DFT results

Fe5Co2Ni3 in C2/m
functional: DFT (r2SCAN)
formation energy: -0.1 eV/atom

NaLaSe2 in R-3m
functional: r²SCAN+rVV10
compression modulus: 38 GPa

HfAgIn in Pmmn, #59
functional: DFT (r2SCAN)
Vzz at the In nucleus: 13.2 ×10²¹ V/m²
electric field gradient asymmetry η at the indium nucleus: 0.59
In quadrupolar coupling magnitude: 246 MHz
position of the highest-frequency peak in the indium NQR spectrum: 39.9 MHz

MnPd2Zn in I4/mmm, #139
functional: DFT (r2SCAN)
density of states at the Fermi energy: 0.15 per eV per atom

C32H30O8S2 in P-1, #2
functional: r²SCAN+rVV10
C 2p orbital occupancy per atom: 2.7
centroid of the occupied C 2p PDOS (E_VBM = 0): -5.97 eV
H 1s orbital occupancy per atom: 0.6
centroid of the occupied H 1s PDOS (E_VBM = 0): -6.81 eV
O 2p orbital occupancy per atom: 4.6
centroid of the occupied O 2p PDOS (E_VBM = 0): -5.65 eV

Sr4NiRe2O12 in R-3m, #166
functional: r²SCAN+U shifted to the HSE06 gap
ordinary refractive index at 589 nm: 2.44
nc(589 nm): 2.42

Sn3Se in Pmm2, #25
functional: r²SCAN+rVV10
energy width ΔE of the hyperbolic window: 0.00 eV
average interband dielectric loss factor ε″ over the 800–2500 nm band: 34

BaAg3Si2 in C2/m, #12
functional: DFT (r2SCAN)
dNN(Si–Si): 2.33 Å
nearest-neighbour Ag–Si distance: 2.57 Å
nearest-neighbour Ba–Si distance: 3.43 Å

HfGeO4 in I41/a, #88
functional: hybrid DFT (HSE06)
theoretical band gap: 6.2 eV

CaAl2P2 in P63/mmc, #194
functional: DFT (r2SCAN)
mn* parallel to the (001) plane: 0.26 m_0
me* along c: 2.7 m_0

Li2HgP4O12 in P21/c, #14
functional: DFT (r2SCAN)
volume: 12 Å^3/atom
experiment: volume = 11.84 Å³/atom (diffraction)

Cs2Ti2S9 in R3, #146
functional: r²SCAN+rVV10
average QTAIM atomic volume of Cs: 37.8 Å³
average QTAIM atomic volume of Ti: 8.9 Å³
average QTAIM atomic volume of S: 27.9 Å³

BaCa2Ge4 in Immm, #71
functional: DFT (r2SCAN)
imaginary part of the interband dielectric function at 3 eV: 12
imaginary part of the interband dielectric function at 5 eV: 7.3

YCo2As2 in P4/nmm, #129
functional: DFT (r2SCAN)
μ0M: 0.12 T
spin polarisation P(EF): -6 %

Y2Cu4Ga3Ge in P-4m2, #115
functional: DFT (r2SCAN)
ρλ along the worst axis: 16.7 ×10⁻¹⁶ Ω m²

Ti4VSe8 in C2/m
functional: DFT (r2SCAN)
Ti 3d orbital occupancy per atom: 2.7
titanium 3d band centre (filled states only, Fermi level at zero): -2.93 eV
V 3d orbital occupancy per atom: 3.8
vanadium 3d band centre (filled states only, Fermi level at zero): -1.80 eV
Se 4p orbital occupancy per atom: 4.6
selenium 4p band centre (filled states only, Fermi level at zero): -3.57 eV